Calculated properties

Hf₂BiCsS₆ (space group C2/m) was studied in HSE, where its calculated band-gap energy equals 1.99 eV. Within r2SCAN+rVV10, the (010) facet of TcRbO₄ (space group Pbcn) is found to have a surface energy σ of 0.19 J/m2. Pd₃Co₂Fe (space group P4/mmm) was studied in r²SCAN, where its volume equals 13.2 Å^3/atom. Within r²SCAN, Lu₂C₃N₆ (space group C2/m) is found to have a volume of 14.8 Å^3/atom. In the lab, Lu2C3N6 (R32) shows a volume of 15.16 Å³/atom (293 K, diffraction). Li6Ba8Zn2NF23 (space group I4/mmm) was studied in r²SCAN, where its density ρ equals 5.43 g/cm³, its formation energy with respect to competing phases equals 65 meV per atom and its cohesive energy equals 4.85 eV per atom. Within GW (G₀W₀@r2SCAN), LuTe2 (space group C2/m) (start: r²SCAN) is found to have a calculated band-gap energy of 1.06 eV. Bi₂Sn₈HgIr₇Rh₂ (space group R-3m) was studied in r²SCAN, where its E_form equals -0.22 eV per atom. Within r2SCAN, against HSE06's band edges, antisite As on the In sublattice in InAs (space group P4₂/mnm) is found to have a deepest defect energy level (above the VBM or below the CBM, whichever is closer) of 0.24 eV.